Computed values

When CdZnAl4O8 in F-43m is calculated with DFT (PBEsol), the volume is 10.0 Å^3/atom. We ran DFT (PBE) on bismuth indate (BiInO3) in R32, #155 and found that its volume is 15.2 Å^3/atom. As measured, BiInO3 (Pna21) has a volume of 13.99 Å³/atom (diffraction).